Simulation summary

Crystal & Space group & System & Method & Result & lab value \\
\hline
rhombohedral LaAlO3 & R-3c & +2% biaxial strain in the (10-10) plane, other dimensions held & HSE06+BSE & BSE refractive index at 589 nm 2.138 & unstrained LaAlO3 (R-3c): refractive index = 2 (at 1240 nm, spectroscopic ellipsometry) \\
LuCu$_{2}$O$_{4}$ & I4$_{1}$/a, tetragonal & uniaxially strained by +2% along [001] & r2SCAN meta-GGA & computed electronic band gap 0.00 eV & - \\
NbPtSe$_{3}$Te & Cm, monoclinic & - & SCAN+rVV10 & atomic volume 23.5 A^3/atom & - \\
Al7N2P2As3 & Cm & - & GGA-PBEsol & K$_{0}$ 95 GPa & - \\
C$_{8}$H$_{6}$Cl$_{2}$N$_{2}$ & Pca2$_{1}$, orthorhombic & - & MS-PBEl & electron band mass 2.23 m₀ & - \\
Ag3ClI2 & Imm2 & - & GGA-PBEsol & formation enthalpy -0.36 eV atom⁻¹ & - \\
Al$_{4}$NP$_{2}$Sb & Amm2, orthorhombic & sheared by +3% between the [010] and [001] axes & GGA-PBEsol & near-Fermi-level density of states (DOS, window half-width ≈ 0.2 eV) 0.185 states/eV per atom; energy difference ΔE with respect to the unstrained lattice 2.861 meV/atom; shearing stress (τ) 1.603 GPa & - \\
ZnInPO & Pmc2$_{1}$, orthorhombic & - & GGA-PBEsol & computed electronic band gap 0.00 eV & - \\